Calculations on substitutional Al on the Sn site in HfSnPt2S8 [Cm] (1 out of 4) with r2SCAN+D3(BJ) yield a unit-cell edge length a of 23.03 angstrom, a unit-cell edge length b of 3.580 angstrom, a c of 6.077 angstrom, a ⟨d⟩ from the doped site to its 6 NNs of 2.414 angstrom and a change in average atomic volume of -2.320 %.
With MACE-MPA-0 (machine-learned potential), we obtain for the (100) Th2NSbO surface [I-4m2] (slab thickness = 12.0 Å) a specific surface energy of 1.13 J m-2.
With PET-OMat-S (machine-learned potential), we obtain for SrPb4Se2S3 [Immm] an atomic volume of 28.5 Å^3/atom.
Calculations on PtSSe [R-3m] with optB88-vdW yield an atomic volume of 20.9 Å^3/atom.
Calculations on NaGaGeO4 [I-4] with RS-DDH yield a calculated largest energy gap near the Fermi level of 6.991 eV and a calculated ε(lowest unoccupied) − ε(highest occupied) of 6.991 eV.
With SCAN+rVV10, we obtain for the (100) surface of BiSb3Te6 [Imm2] (4.3 Å film) (remark: doubtful: it includes the strain energy of another functional's geometry) a specific surface energy of 0.30 J m-2.
Calculations on substitutional Ga on the Ge site (site 4 of 5) in Ge15Si [Fmm2] (1 out of 30) with PET-OMat-S+D3(BJ) (machine-learned potential) yield an energy of substitution of 0.18 eV.
With DFT (r2SCAN), we obtain for the (010) surface of TaNi4Ga [C2/m] (3.9 Å film) a DOS within ~0.2 eV of EF of 1.226 states/eV per atom.
With OFR2, we obtain for Nb4CrFeB4 [P4/m] a ΔHf of -0.67 eV/atom.
Calculations on the (010) NbW2Mo surface [Immm] (slab thickness = 9.0 Å) with AM05 (remark: doubtful: it includes the strain energy of another functional's geometry) yield a specific surface energy of 3.36 J m-2.
With r2SCAN+D3(BJ), we obtain for neutral antisite C on the N sublattice in HgC4N2H4Br2 [C2/m] (26 atoms per supercell) a total spin moment per cell of 1 μB and a largest on-site spin moment of 0.231 μB.
With PBEsol+D3(BJ), we obtain for the (100) MgAl2GeN4 surface [I-42m] (slab thickness = 11.3 Å) (remark: doubtful: it includes the strain energy of another functional's geometry) a specific surface energy of 4.05 J m-2.
Calculations on a two-dimensional crystal of TaWS2Se2 [Cm] (1L nanosheet) with optB88-vdW (remark: doubtful) yield a work function of 5.95 eV.
Calculations on a neutral Li vacancy in lithium fluoride (LiF) [I4/mmm] (32-atom simulation cell, -1.6% equibiaxial strain parallel to (001)) with r2SCAN+D4 yield a calculated largest energy gap near the Fermi level of 10.56 eV and a calculated ε(lowest unoccupied) − ε(highest occupied) of 0.000 eV. Experiment gives undoped LiF (Fm-3m) a band gap of 14.2 eV.
With DFT (LDA), we obtain for a two-dimensional crystal of MgSnSi2O6 (remark: doubtful) an E_vac − E_VBM of 4.95 eV.
Calculations on substitutional Zn on the Al site (8-fold site) in NbRh2Al3 [P4/mmm] (1 out of 12) with r2SCAN+SOC (remark: doubtful: it includes the strain energy of another functional's geometry) yield an energy of substitution of 0.99 eV.